[RPA@PBEsol] HfTiMoPt (space group P4mm) (remark: doubtful: it includes the strain energy of another functional's geometry): formation energy from the elements = -0.60 eV per atom
[PET-OMat-S (machine-learned potential)] TiSi2C3 (space group P3m1), ε_[0001] = -3%, uniaxial: ΔE vs. the undeformed cell = 12.20 meV per atom, uniaxial stress (tension positive) = -11.24 GPa
[DFT (PBEsol)] Ti4PdAg (space group Cmmm) (remark: without LO-TO splitting): ω_max(Γ) = 305 1/cm
[PBEsol0] CsTiO6I (space group P312), biaxial ε∥ = -3%, (0001) plane: calculated E_gap = 4.72 eV
[rMS-RPBEl] BaCaAg4Si4 (space group Cmmm): electronic density of states near the Fermi level (within about 0.2 eV) = 0.305 states/eV per atom
[PET-MAD-S 1.6 (machine-learned potential)] Mg2KGaS4 (space group I-42m): lowest ω_opt(Γ) (< 0 if imaginary) = 97.53 1/cm
[PET-OMAD-S (machine-learned potential)] GeHfO3 (space group R3m): c44 = 43.15 GPa, ν (Hill average) = 0.329, aggregate compressional wave velocity VP = 5.146 km/s, transverse sound velocity vt of the polycrystalline aggregate = 2.598 km/s, Debye temperature ΘD from the average sound velocity = 361.3 K
[AM05] CuAuSn2Sb2 (space group P-4m2): cell volume per atom = 24.0 A^3/atom
[DFT (r2SCAN)] ScTaTiFe3 (space group I4/mmm): calculated E_gap = 0.00 eV
[hybrid DFT (HSE06)] chalcopyrite cadmium tin diarsenide, -1.5% biaxial (100) strain at constant perpendicular cell length: calculated Eg (direct) = 0.404 eV, ΔE vs. the undeformed cell = 5.937 meV per atom, avg. in-plane stress (+ = tension) = -2.147 GPa; vs expt.: unstrained CdSnAs2 (chalcopyrite, I-42d): band gap 0.26 eV (0 K)
[MACE-MPA-0 (machine-learned potential)] Au2SnCuIn2 (space group C2): formation energy from the elements = -0.05 eV per atom
[hybrid DFT (HSE06)] YScIn2N4 (space group R-3m), ε_[0001] = +1.6%, uniaxial: calculated E_gap = 2.98 eV
[HSE06+D3(BJ)] Bi3InS6 (space group R3m), +4.5% biaxial (0001) strain at constant perpendicular cell length: calculated E_gap = 1.24 eV
[DFT (PBEsol)] Zr3AgZn2 (space group P4/mmm): ρ = 7.766 g/cc, mean nearest-neighbour (NN) distance of silver for a coordination number of 14 = 3.148 Å
[mBEEF] beta-wolfram, biaxial ε∥ = +0.75%, (001) plane: electronic density of states near the Fermi level (within about 0.2 eV) = 0.298 states/eV per atom, ΔE vs. the undeformed cell = 3.790 meV per atom, avg. in-plane stress (+ = tension) = 5.327 GPa
[DFT-LDA] PdGeS4 (space group P-1): cell volume per atom = 17.8 A^3/atom
[DFT (r2SCAN)] B31 nickel monosilicide, ε_[100] = -1%, uniaxial: longest Ni–neighbour distance in the first coordination sphere = 2.689 Å, mean ε_trans = 0.339 %
[GW (G0W0 from PBE)] 4H-stannic sulfide, biaxial ε∥ = +1.5%, (0001) plane: calculated E_gap = 1.95 eV; vs expt.: unstrained SnS2 (4-layer polytype, P63mc): band gap 2.22 eV (optical absorption)
[HISS] NbNi2Cu (space group P4/mmm), on the lattice of NbIr2Cu: electronic density of states near the Fermi level (within about 0.2 eV) = 0.490 states/eV per atom, spin polarization near EF = 10.62 %, largest single-site spin moment (m_max) = 1.075 Bohr magnetons
[hybrid DFT (HSE06)] Zr2RuIn (space group P4/mmm), at 4 GPa: lowest ω_opt(Γ) (< 0 if imaginary) = 72.61 1/cm
[DFT (r2SCAN)] Cs2PdF3Cl (space group Amm2) (remark: doubtful: two programs disagree under PBEsol): harmonic mean of the directional hole effective masses = 3.125 m₀
[DFT-LDA] SrTiN2 (space group R-3m): electronic density of states near the Fermi level (within about 0.2 eV) = 0.061 states/eV per atom
[hybrid DFT (HSE06)] hexagonal lanthanum sesquioxide, +1.8% shear deformation between [1-100] and [0001]: calculated Eg (direct) = 5.415 eV; vs expt.: La2O3 (C-form, Ia-3): optical gap 5.6 eV (film, onset of strong absorption, UV absorption edge)
[hybrid DFT (HSE06)] ScTa5 (space group P-62m): calculated E_gap = 0.00 eV